First-principles data

Crystal & Space group & System & Functional & Remark & Result & experiment \\
\hline
rhombohedral Fe3NiSi4 & #146 & external pressure of 2.5 GPa & PBEsol & - & DOS within ~0.2 eV of E_F 0.499 states/eV per atom; spin polarisation of the electronic states near the Fermi level -53.66 %; maximum local spin moment 0.645 μB; magnetocrystalline anisotropy energy (positive for an easy axis) -0.014 meV per atom; K_u -0.213 MJ/m³; element-resolved orbital moment for the most magnetic element 0.016 μB & - \\
AgCu3In & P-1 & - & PET-OMat-S (machine-learned potential) & - & E_f 0.04 eV/atom & - \\
hexagonal tantalum nitride (TaN) & #194 & - & r2SCAN & - & ρ 15.03 g/cm³; mean NN distance 2.219 Å; length of lattice vector a 2.937 Å; lattice parameter c 11.53 Å; mean distance between the tantalum site and the 6 closest atoms 2.226 Å & TaN (phase not stated): density 14.1 g/cm³ (X-ray density) \\
rhombohedral CoMn5Ni & #160 & biaxially strained by -1% in the (0001) plane & PET-OMAD-S (machine-learned potential) & - & E(ε) − E(0) 3.562 meV per atom; average of the two in-plane principal stresses (tension taken as positive) -5.724 GPa & - \\
MoPdSi & Pnma & - & PBEsol & - & Debye characteristic temperature from elastic data 412.5 K & - \\
C2Cl4N3P & Cmcm & at 0.5 GPa & rVV10 & doubtful & electron band mass 3.28 m_0 & - \\
NbV2Se4Te2 & P3m1 & - & r2SCAN+D3(BJ) & doubtful: it includes the strain energy of another functional's geometry & E_f -0.68 eV/atom & - \\
trigonal K6OSe2 & #164 & - & MACE-MPA-0 (machine-learned potential) & - & average volume per atom 29.4 Å³/atom & - \\
monoclinic ordered RbSr0.5Ca0.5As0.5P0.5 & #6 & [100] axis strained uniaxially by +1.5% & TM & - & electron band mass 0.25 m_0 & - \\
monoclinic Ag3Cu4Ni & #10 & - & EAM (force field) & - & average volume per atom 14.2 Å³/atom & - \\
cubic AlCuScZn & #216 & - & MACE-MPA-0 (machine-learned potential) & - & polycrystalline longitudinal sound velocity 5.344 km s⁻¹; aggregate shear-wave velocity V_S 2.916 km s⁻¹; Debye characteristic temperature from elastic data 388.6 K & - \\
monoclinic F8NiSn2Sr & #10 & - & PBEsol & - & average volume per atom 16.6 Å³/atom & - \\
tetragonal CuFe2Rh5 & #139 & - & PBEsol+DMFT & - & maximum long-time d-shell magnetic moment in the paramagnetic phase 2.524 μB; largest instantaneous d-electron local moment 2.795 μB & - \\
Cd2HfTiO6 & R3 & -1.5% uniaxial strain along [0001] & HSE06 & - & average volume per atom 12.4 Å³/atom & - \\
Al2TeSe & P63mc & - & r2SCAN+D3(BJ) & - & calculated direct gap E_g,dir 1.842 eV & - \\
orthorhombic C14H8Se2 & #61 & external pressure of 1 GPa & HSE06+D3 & - & maximum first-shell bond length around selenium 1.874 Å; volumetric strain -8.498 % & - \\
Nb5CN4 & R-3m & at 6 GPa & LDA & doubtful & DOS within ~0.2 eV of E_F 0.462 states/eV per atom & - \\
stannite-type copper zinc germanium sulfide & - & - & SOGGA & - & strong-absorption onset (α = 10 μm⁻¹) 1.579 eV; optical reflectivity at a wavelength of 589 nm 27.07 %; refractive index at a wavelength of 589 nm 2.998; extinction coefficient k at 589 nm 0.679; refractive index at a wavelength of 193 nm 2.473; extinction coefficient k at 193 nm 1.987 & Cu2ZnGeS4 (I-4): refractive index 2.65 (at 886 nm, variable-angle spectroscopic ellipsometry) \\
tetragonal AsCoO6Sr2 & #87 & - & r2SCAN & not the ground state & maximum local spin moment 3.002 μB & - \\
CdZn2Te3 & P3m1 & - & Stillinger-Weber (force field) & - & bulk modulus B 50 GPa & - \\
YW4Cu3O12 & Im-3 & - & PBEsol & without LO-TO splitting & maximum zone-center phonon frequency (no LO-TO splitting) 673 1/cm & - \\
orthorhombic Fe7Pt & #65 & biaxially strained by -1% in the (010) plane & PET-OMat-S (machine-learned potential) & - & average volume per atom 12.2 Å³/atom & - \\
orthorhombic cadmium tin arsenide (CdSnAs2) & #31 & - & r2SCAN & - & average volume per atom 28.7 Å³/atom & - \\
rhombohedral As2B5Ga2Sb5 & #160 & - & PBEsol & - & average volume per atom 19.2 Å³/atom & - \\
In4Bi & P-3m1 & - & PET-MAD-S 1.6 (machine-learned potential) & - & E_f 0.05 eV/atom & - \\
triclinic GaInSe3TeZn & #1 & P1 ordering, 50% unlike pairs & PBEsol+U & doubtful: it includes the strain energy of another functional's geometry & ΔE relative to the P1 ordered structure (100% unlike pairs) 11.04 meV per atom & - \\
rhombohedral AlMoO2 & #166 & external pressure of 16 GPa & PBEsol & - & average volume per atom 10.2 Å³/atom & - \\
orthorhombic Pd7Pt & #65 & [001] axis strained uniaxially by +3% & EAM (force field) & - & E(ε) − E(0) 3.811 meV per atom; applied uniaxial stress (σ > 0 for tension) 2.751 GPa & - \\
tetragonal CoGe4Hf4Ni3 & #121 & biaxially strained by -1% in the (001) plane & GAM & - & DOS within ~0.4 eV of E_F 0.615 states/eV per atom & - \\
Sr2PdAg & P4/mmm & - & PET-MAD-S 1.6 (machine-learned potential) & - & E_f -0.41 eV/atom & - \\
triclinic ordered Ag2ZnSn0.5Si0.5O4 & #1 & biaxially strained by -1.6% in the (100) plane & GW (G0W0@r2SCAN) & - & calculated direct gap E_g,dir 1.491 eV & - \\
tetragonal ordered In2.5Ga0.5Te4 & #82 & - & OFR2 & - & DOS within ~0.4 eV of E_F 0.305 states/eV per atom & - \\